First-principles data

| Crystal | Space group | System | Method | Remark | Magnetic moment [μB per atom] | measured |
|---|---|---|---|---|---|---|
| VSe2 (vanadium diselenide) | - | atomically thin sheet | PBEsol | doubtful | 0.19 | - |
| MnSe2 (manganese diselenide) | Pa-3, No. 205 | - | PBEsol | - | 0.35 | MnSe2 (P-3m1): saturation moment per atom 1.3 μB (monolayer, film, approximate, MBE-grown on GaSe-seeded GaAs) |
| NiMnSSe | Pmc2_1, No. 26 | [100] axis strained uniaxially by -1% | PBEsol | - | 0.75 | - |
| WMnCd2O6 | Fm-3m, No. 225 | - | r2SCAN | - | 0.00 | - |
| PdCoFe | P3m1, No. 156 | - | TPSS | - | 1.63 | - |
| NiO (nickel oxide) | P4/nmm, No. 129 | - | r2SCAN+rVV10 | doubtful | 0.43 | - |
| MnPS3 (manganese phosphorus trisulfide) | C2/m, No. 12 | [010] axis strained uniaxially by +0.75% | r2SCAN+rVV10 | - | 0.00 | - |
| InNi2Eu2 | P4/mbm, No. 127 | - | PBE+U | - | 2.81 | - |
| MnTiO3 | R3c | at 8 GPa | r2SCAN | - | 0.00 | - |
| VSeTe | - | atomically thin sheet, uniaxial strain of +3% in the sheet plane, transverse to the shortest primitive vector | PBE | - | 0.31 | - |
| Fe2LuO4 | C2/m, No. 12 | - | r2SCAN | - | 0.00 | Fe2LuO4 (R-3m): net moment 0.414 μB/atom (a saturated moment, from the magnetisation) |
| Heusler MnPd2Sb | Fm-3m | +0.8% uniaxial strain along [001] | PBEsol | - | 1.06 | unstrained MnPd2Sb (L2_1 Heusler, Fm-3m): saturation moment per atom 1.1 μB |
| FeMn3Si4 | R3, No. 146 | - | LDA | - | 0.36 | - |
| beta-CrPO4 | Cmcm | +3% biaxial strain in the (001) plane, other dimensions held | PBE0 | not the ground state | 0.50 | - |
| Pt5Nd | P6/mmm, No. 191 | [0001] axis strained uniaxially by -1% | PBE | - | 0.53 | - |
| FeNi3 | I4/mmm, No. 139 | - | PBE | - | 1.15 | FeNi3 (Cu3Au type, Pm-3m): saturation moment per atom 1.2 μB (0 K, ordered state) |
| AlAgCoRu | F-43m, No. 216 | using the RuRhAgAl cell parameters | PBEsol | - | 0.48 | - |
| TiAl2Ni3O8 | Pmc2_1, No. 26 | - | PBE+U | - | 0.43 | - |
| ZrCrCN | R3m, No. 160 | (0001) in-plane biaxial strain of -0.5% | r2SCAN+rVV10 | not the ground state | 0.68 | - |
| ZnMnSe2 | C2/m, No. 12 | (001) in-plane biaxial strain of -2% | PBEsol | - | 0.00 | - |
| MnS (manganese sulfide) | P4/nmm, No. 129 | P = 2 GPa | r2SCAN | - | 0.72 | - |
| YCr5Fe7 | Imm2 | - | PBEsol | - | 0.52 | - |
| Mn | I4/mmm | - | LDA | doubtful | 0.00 | - |
| LiMoP2O8 | P21/c | - | PBEsol | - | 0.08 | - |
| Pt2Fe5Ru | Cmmm, No. 65 | +0.75% shear, axes [100] and [010] | PBE | - | 1.67 | - |
| MnFeNi6 | P4/mmm | at 5 GPa | PBEsol | - | 1.18 | - |
| ordered MnSe0.5Te0.5 | P3m1, No. 156 | - | HSEsol | not the ground state | 2.50 | - |
| Ge2VSbTe5 | P3m1, No. 156 | +1.6% biaxial strain in (0001), no Poisson relaxation | HSE06 | - | 0.22 | - |
| RuHfSr2O6 | P4/mmm, No. 123 | P = 5 GPa | r2SCAN | - | 0.20 | - |
| CsTiCl3 | P63/mmc | - | PBE | doubtful: the k-mesh, or the interpolation on it, may be too coarse | 0.23 | - |
| CoCuAl | P3m1 | - | r2SCAN | doubtful | 0.47 | - |
| Zn2CuMgO4 | Cm, No. 8 | - | PBE | - | 0.12 | - |